Computed values

Task: estimate the HSE12 result for Mn2Ge (space group P63/mmc).
Answer: calculated band gap 0.00 eV

Q: What does HSE06 give for ZrOsGe (space group P-62m)?
A: The calculated band gap is 0.00 eV.

Task: estimate the HSE06 result for SrBeSbH (space group P3m1).
Answer: calculated band gap 1.97 eV

Q: What does LDA give for cubic CsTaO<sub>3</sub>?
A: The calculated band gap is 1.74 eV.

Q: What does DD-RSH-CAM give for HfSnO<sub>4</sub> (space group Pnc2)?
A: The calculated band gap is 6.13 eV.

Task: estimate the r2SCAN result for Ti<sub>2</sub>RuZn (space group P4/mmm).
Answer: calculated band gap 0.00 eV

Task: estimate the r2SCAN0 result for SnGeSi<sub>4</sub> (space group I-4m2) (-1.5% biaxial strain in the (001) plane).
Answer: calculated band gap 1.48 eV

Task: estimate the HSE06 result for Sn5Pb2Si3 (space group R3m) (on the lattice of Sn5Ge2Si3).
Answer: calculated band gap 0.00 eV

Q: What does r2SCAN+SOC give for Au<sub>3</sub>Ag<sub>2</sub>In (space group P-6m2) (+2.25% shear strain between [11-20] and [0001])?
A: The calculated band gap is 0.00 eV.

Task: estimate the evGW0@r2SCAN result for ordered In<sub>1.5</sub>Al<sub>0.5</sub>O<sub>3</sub> (space group P-6m2) (+1.6% uniaxial strain along [11-20]).
Answer: calculated band gap 2.87 eV

Task: estimate the HISS+SOC result for NbGaN<sub>2</sub> (space group P3m1).
Answer: calculated band gap 0.00 eV

Q: What does PBEsol give for tetragonal zircon BiVO<sub>4</sub> (-0.8% biaxial strain in the (001) plane)?
A: The calculated band gap is 2.46 eV.

Task: estimate the WC result for cubic double perovskite Sr<sub>2</sub>AlTaO<sub>6</sub>.
Answer: calculated band gap 3.62 eV

Task: estimate the r2SCAN+rVV10 result for WMo<sub>2</sub>O<sub>8</sub> (space group P-3m1) (+3% biaxial strain in the (0001) plane).
Answer: calculated band gap 0.00 eV

Q: What does DD-r2SCANH give for InGa2AlAs4 (space group Cm) (on the lattice of InGa2AlP4)?
A: The calculated band gap is 1.91 eV.

Task: estimate the HISS result for MgY<sub>2</sub>ScN (space group P4/mmm).
Answer: calculated band gap 0.00 eV

Task: estimate the PBEsol result for HfZr<sub>4</sub>WN<sub>6</sub> (space group P3m1).
Answer: calculated band gap 0.00 eV

Task: estimate the LDA result for ordered In<sub>0.5</sub>Al<sub>0.5</sub>N (space group P3m1) (-0.5% biaxial strain in the (11-20) plane).
Answer: calculated band gap 1.00 eV
When In0.5Al0.5N (alloy, wurtzite, P63mc) is measured, the optical gap is 2.56 eV (film, sputtered on sapphire, degenerate n-type 10^20-10^21 cm-3, Burstein-Moss shifted).

Q: What does PBEsol give for Tl<sub>3</sub>NbO<sub>4</sub> (space group Imm2)?
A: The calculated band gap is 2.36 eV.

Q: What does HSEsol give for CaBiO<sub>2</sub>Cl (space group Cmcm) (on the lattice of PbBiO2Cl)?
A: The calculated band gap is 4.49 eV.

Q: What does HSE06+D3(BJ) give for Sn<sub>3</sub>Pt<sub>2</sub>S<sub>8</sub>Se<sub>2</sub> (space group P3m1) (-1.5% uniaxial strain along [11-20])?
A: The calculated band gap is 0.94 eV.

Q: What does HSE06 give for AcCuTeO6 (space group P312) (+3.6% shear strain between [11-20] and [0001])?
A: The calculated band gap is 2.59 eV.

Task: estimate the HSE06+D3 result for PdSe<sub>2</sub>Br<sub>6</sub> (space group P-1) (at 3 GPa) (remark: doubtful: it relaxed to a cell whose proportions differ from the given one's by over 8%).
Answer: calculated band gap 2.10 eV

Task: estimate the HISS result for ZnS (space group P3m1) (+2.4% biaxial strain in the (0001) plane, other dimensions held).
Answer: calculated band gap 3.68 eV
As measured, unstrained ZnS (F-43m) has a band gap of 3.7 eV (295 K, optical transmission).

Q: What does PBEsol give for ordered Mg<sub>0.4</sub>Zn<sub>0.6</sub>O (space group R3m)?
A: The calculated band gap is 1.29 eV.
Measurements on Mg0.4Zn0.6O (alloy, wurtzite, P63mc) find an optical gap of 4.35 eV (film, 298 K, direct-gap plot, excitonic edge, barrier layer, optical transmittance).

Q: What does LDA give for IrRhCdPb (space group F-43m)?
A: The calculated band gap is 0.00 eV.

Q: What does LDA give for Al<sub>3</sub>Ga<sub>3</sub>P<sub>4</sub>As<sub>2</sub> (space group P3m1)?
A: The calculated band gap is 1.03 eV.

Task: estimate the vdW-DF3-opt2 result for B2 RuAl (-0.75% biaxial strain in the (110) plane).
Answer: calculated band gap 0.00 eV
Experiment gives unstrained RuAl (Pm-3m) a band gap of 0 eV (metallic, no gap).

Task: estimate the HSE06 result for RbIrS2 (space group R3m) (on the lattice of CsIrS2).
Answer: calculated band gap 2.23 eV

Q: What does HSE06 give for Ga<sub>2</sub>AlBAs<sub>4</sub> (space group I-42m)?
A: The calculated band gap is 1.67 eV.

Task: estimate the HISS result for NiSnGe (space group F-43m).
Answer: calculated band gap 0.00 eV

Task: estimate the PBEsol result for CaLaZnIn (space group F-43m).
Answer: calculated band gap 0.00 eV